{"compound": "TiO2", "space_group": "C2/m", "method": "r2SCAN", "volume per atom [Å³/atom]": 13.7, "experiment": "TiO2 (P42/mnm): volume 10.41 Å³/atom (diffraction)"}
{"compound": "tetragonal strontium magnesium tungstate", "method": "r²SCAN+U", "volume per atom [Å³/atom]": 12.4}
{"compound": "AgBi₃", "space_group": "Imm2, No. 44", "method": "r²SCAN+rVV10", "volume per atom [Å³/atom]": 28.8}
{"compound": "Mo3C2", "space_group": "R-3m", "method": "r2SCAN", "volume per atom [Å³/atom]": 11.7}